When KNH2 (space group P21/m) is calculated with vdW-DF3-opt2, the formation energy is -0.41 eV per atom. When it is measured, the formation enthalpy is -128.9 kJ/mol (single crystal, 298 K).
We ran isotropic Eliashberg theory in PBEsol on the barium iridium phosphide BaIr₂P₂ (space group I4/mmm) and found that its superconducting temperature by isotropic Eliashberg theory is 1.8 K. Measurements on BaIr2P2 (I4/mmm) find a superconducting temperature of 2.1 K (by resistivity and magnetisation, on a polycrystal).
We ran r²SCAN on zircon-type LuPO4 (space group I41/amd) and found that its electronic permittivity is 3.17, its lowest optical vibration at Γ is 120 cm⁻¹, its highest vibration at Γ, with the longitudinal shift is 1193 cm⁻¹ and its mean frequency of the polar vibrations is 243 cm⁻¹.
We ran Boltzmann equation in PET-MAD, on a structure that the potential relaxed and DFT didn't on MgO2 (space group Pnnm) (temperature: 300) and found that its share of the lattice thermal conductivity that is tunnelling between modes at 300 K by the Boltzmann equation in a learned potential is 1 %, its share of the heat-carrying phonons' scattering that is by four-phonon collisions at 300 K by the Boltzmann equation in a learned potential is 8 % and its free path beyond which half of the heat is carried at 300 K by the Boltzmann equation in a learned potential is 29.1 nm.
When the sodium gold selenide NaAuSe (space group Cmcm) is calculated with r²SCAN, the magnetic moment is 0.00 μB per atom.
We ran phonons at Γ and the response to a field (r²SCAN+rVV10) on the thallium niobium chloride TlNbCl₆ (space group R-3) (temperature: 300, bands: hse06, carriers: holes, doping: 19) and found that its static permittivity, as AMSET was given it is 23.1 and its polar phonon's effective energy is 12 meV.
We ran r²SCAN on RaBaTi2O6 (space group R3m) and found that its magnetic moment is 0.00 μB per atom.
We ran r²SCAN on rhombohedral gallium fluoride and found that its density is 4.57 g/cm³, its energy above competing phases is -1028 meV/atom and its cohesive energy is 4.27 eV/atom. As measured, it has a density of 4.47 g/cm³ (trigonal, heated in F2 at 630 C) and a cohesive energy of 4.35 eV per atom (heats of formation).
When ZrRuSi3 (space group I4mm) is calculated with r²SCAN, the formation energy is -0.49 eV per atom.
When LiMgPt (space group P-6m2) is calculated with r²SCAN, the volume is 14.7 Å³ per atom.
We ran r²SCAN+rVV10 on NeIn (space group P-3m1) and found that its formation energy is 0.05 eV per atom.
When NaMg4AlP4 (space group C2/m) is calculated with HSE, the computed band gap is 1.52 eV.
When the lanthanum gold oxide LaAuO₂ (space group R-3m) (temperature: 300) is calculated with Boltzmann equation in PET-MAD (on a structure that the potential relaxed and DFT didn't), the free path beyond which half of the heat is carried at 300 K by the Boltzmann equation in a learned potential is 51.8 nm.
When the yttrium nickel silicide YNiSi₃ (space group Cmmm) is calculated with r²SCAN, the density is 4.74 g/cm³, the energy above competing phases is -12 meV/atom, the cohesive energy is 5.26 eV/atom and the states at Fermi level is 0.24 per eV per atom.
We ran r²SCAN on C49 hafnium digermanide and found that its magnetic moment is 0.00 μB per atom.
We ran r²SCAN on the sodium niobium oxide Na₂Nb₄O₁₁ (space group R3c) and found that its volume is 12.1 Å³ per atom. Measurements on Na2Nb4O11 (C2/c) find a volume of 12.01 Å³/atom (diffraction).
When the strontium lanthanum tin arsenide SrLaSn₂As (space group P2₁/m) is calculated with r²SCAN+rVV10, the density is 5.74 g/cm³, the energy above competing phases is 37 meV/atom, the cohesive energy is 4.28 eV/atom and the states at Fermi level is 0.05 per eV per atom.
When palladium hydride (space group P6₃mc) is calculated with r²SCAN, the magnetic moment is 0.00 μB per atom.
When cuprite-type silver oxide is calculated with HSE, the computed band gap is 1.14 eV. In experiments on Ag2O (Pn-3m), the band gap is 1.2 eV.
When the iron platinum germanide Fe₂PtGe (space group F-43m) is calculated with r²SCAN, the formation energy is -0.14 eV per atom.
We ran HSE06+D3 on Ca₃AsBr₃ (space group Pm-3m) and found that its volume is 28.4 Å³ per atom.
When the Y-Co-Sn compound Y₃Co₆Sn₅ (space group Immm) is calculated with r²SCAN, the formation energy is -0.33 eV per atom.
When Cs₂ZrI₂Cl₄ (space group I4/mmm) is calculated with HSE, the computed band gap is 3.48 eV.
When the cesium yttrium sulfide CsYS₂ (space group P6₃/mmc) is calculated with r²SCAN, the volume is 29.1 Å³ per atom.